First-principles data

- SiO2 (silicon dioxide) in Ia-3d, -1.5% biaxial strain in the (111) plane: GGA-PBEsol calculated band gap 5.7 eV [measured: unstrained SiO2 (phase not stated): band gap 9.0 eV (300 K)]
- Si24H56BiI9N4 in P-1: HSE06 hybrid DFT calculated band gap 3.0 eV
- ZnInPTe in R3m, on the lattice of ZnInPSe: CAM-B3LYP calculated band gap 4.3 eV
- Cs2NaVClF5 in I4mm, spins alternating (001) planes: HSE06 hybrid DFT calculated band gap 3.6 eV
- Hg2BeSTe2 in I-4m2: HSE06 hybrid DFT calculated band gap 0.9 eV
- ordered KTa0.5Nb0.5O3 in Cm, -1% uniaxial strain along [001]: GW (G0W0@r2SCAN) calculated band gap 3.5 eV [measured: unstrained KTa0.5Nb0.5O3 (alloy): band gap 3.6 eV]
- Co2NiIr2Al5 in P1, Cm order: GGA-PBEsol calculated band gap 0.0 eV
- ordered Ga0.25Al0.75P0.5Sb0.5 in Cm: r2SCAN+D4 calculated band gap 0.8 eV
- KClF6 in R-3m, +1.6% biaxial strain in the (11-20) plane, other dimensions held: DSH calculated band gap 7.1 eV
- La3B2C2N2 in C2/m, +1% biaxial strain in the (100) plane: GGA-PBEsol calculated band gap 0.0 eV
- Nb2TiVO8 in Cmmm: r2SCAN meta-GGA calculated band gap 0.0 eV
- Ag4AlGa in Pmc21: HSE06 hybrid DFT calculated band gap 0.0 eV
- TiSnPtS6 in P3m1, -0.8% biaxial strain in the (0001) plane: rSCAN calculated band gap 0.5 eV
- ordered Ga0.75Al0.25N in P3m1, +1.6% uniaxial strain along [0001], other dimensions held: GLLB-SC calculated band gap 3.5 eV [measured: Ga0.75Al0.25N (alloy): optical gap 4.2 eV (film, nanostructure, 10 K, approximate absorption edge, waveguide layer in GaN quantum dot heterostructure, photoluminescence excitation)]
- Zr4PtIn2Ga in I4mm: r2SCAN+SOC calculated band gap 0.0 eV
- Fe6Sc2N in P4/mmm, on the lattice of Fe6Ga2N: GGA-PBEsol calculated band gap 0.0 eV
- thiourea (CH4N2S) in Pnma, at 6 GPa: DFT-LDA calculated band gap 2.8 eV
- Br (bromine) in C2/m: vdW-DF3-opt1 calculated band gap 0.0 eV
- Cs2SnCl2At2 in I4/mmm, at 0.5 GPa: r2SCAN meta-GGA calculated band gap 1.7 eV
- NbZn2Co in P4/mmm: GGA-PBEsol calculated band gap 0.0 eV
- Cs2HgSe2 in C2/m: r2SCAN0 calculated band gap 3.4 eV [measured: Cs2HgSe2 (Pbam): optical gap 2.9 eV (powder, diffuse reflectance onset)]
- RbTlP in C2/m: WC calculated band gap 0.0 eV
- tetradymite-type Bi2Te2Se in R-3m, +1.5% uniaxial strain along [1-100], other dimensions held: DFT-LDA calculated band gap 0.0 eV [measured: unstrained Bi2Te2Se (kawazulite, rhombohedral tetradymite-type, R-3m): band gap 0.3 eV (single crystal, 295 K, infrared reflectance with Kramers-Kronig analysis)]
- CoZn in Pmmn: PBEsol+SOC calculated band gap 0.0 eV